HSE06@PBE predicts that the (1 0 0) face of zirconium orthosilicate in I-4m2 (slab thickness = 9.3 Å) has a calculated minimum direct band gap of 4.882 eV. PBE0@PBE gives the (10-10) surface of wurtzite ZnS in P63mc (13.3 Å film) a calculated minimum direct band gap of 4.054 eV. When bulk ZnS (2H, P63mc) is measured, the band gap is 3.91 eV (2 K, gap at Gamma). HSE06@PBE gives Cd1 Mg1 S1 Te1 in P3m1 a calculated minimum direct band gap of 1.409 eV. hybrid DFT (HSE06) predicts that the (1 1 0) face of zinc-blende boron monophosphide (slab thickness = 16.0 Å) has a calculated minimum direct band gap of 2.345 eV. In experiments on BP (F-43m), the smallest direct gap is 4.25 eV (film, photo- and electroreflectance). DFT-PBEsol gives the (11-20) face of 2H-carborundum (6.2 Å film with H-terminated surfaces) a calculated minimum direct band gap of 3.255 eV. In experiments on bulk SiC (3C, F-43m), the smallest direct gap is 6.0 eV (298 K). HSE03 gives the (100) surface of Al6P3As2Sb in C2 (18.0 Å film) a calculated minimum direct band gap of 1.249 eV. hybrid DFT (HSE06) predicts that the (11-20) surface of Sr2CaF6 in P-3m1 (7.9 Å film) has a calculated minimum direct band gap of 7.214 eV. DFT-PBE predicts that the (11-20) face of Al1 Ga1 N2 in P3m1 (slab thickness = 7.9 Å) has a calculated minimum direct band gap of 2.037 eV. DFT (LDA) predicts that the (11-20) face of Ga1 Mg1 O4 Sc1 in R3m (slab thickness = 4.9 Å) has a calculated minimum direct band gap of 3.042 eV. PBE0@PBE predicts that Al3 As2 P1 in P3m1 has a calculated minimum direct band gap of 3.501 eV. HSE06@PBE predicts that an isolated sheet of Pd1 Pt1 S2 Se2 in Pc (2L) has a calculated minimum direct band gap of 1.828 eV. HSE03 predicts that the (10-10) face of Pb3 S1 Te2 in P-3m1 (slab thickness = 15.6 Å) has a calculated minimum direct band gap of 0.859 eV. HSE06@PBE predicts that an isolated sheet of Ga3 In1 Se4 in Cm (2L) has a calculated minimum direct band gap of 2.093 eV. DFT-PBEsol predicts that the (1 1 0) face of indium(III) antimonide-I (slab thickness = 11.7 Å) has a calculated minimum direct band gap of 0.621 eV. Measurements on bulk InSb (sphalerite, F-43m) find a band gap of 0.17 eV (300 K, direct). DFT-PBE predicts that the (100) surface of Al2GaPAs2 in Imm2 (7.9 Å film) has a calculated minimum direct band gap of 1.595 eV. DFT-PBE predicts that the (11-20) face of Cs1 Lu1 S2 in R-3m (slab thickness = 8.1 Å) has a calculated minimum direct band gap of 2.444 eV. DFT-PBE gives the (11-20) face of Al3 As1 P2 in P3m1 (slab thickness = 7.8 Å) a calculated minimum direct band gap of 1.433 eV. PBE+D3 predicts that the (0 0 1) face of cubic rubidium tetrahydroborate in F-43m (slab thickness = 17.4 Å) has a calculated minimum direct band gap of 5.652 eV. DFT-PBE predicts that the (0 1 0) face of Al1 As5 Ga3 In1 in Cm (slab thickness = 8.3 Å) has a calculated minimum direct band gap of 1.141 eV. HSE06@PBE predicts that the (11-20) surface of Zn2SeTe in P3m1 (6.3 Å film) has a calculated minimum direct band gap of 2.843 eV. In the lab, bulk ZnSe0.5Te0.5 (alloy, F-43m) shows a band gap of 2.12 eV. hybrid DFT (HSE06) predicts that cerium(IV) oxide in I41/amd has a calculated minimum direct band gap of 3.546 eV. As measured, CeO2 (cubic fluorite, Fm-3m) has a smallest direct gap of 3.27 eV (powder, UV-vis absorption). DFT-PBE gives the (0 1 0) face of Ge5 Si1 in Imm2 (18.1 Å film with H-terminated surfaces) a calculated minimum direct band gap of 0.822 eV. r2SCAN+D4 gives an isolated sheet of aluminium monoselenide in C2/m (4L) a calculated minimum direct band gap of 2.647 eV. hybrid DFT (HSE06) gives an isolated sheet of In3 S1 Se1 Te1 in Cm (1L nanosheet) a calculated minimum direct band gap of 2.294 eV.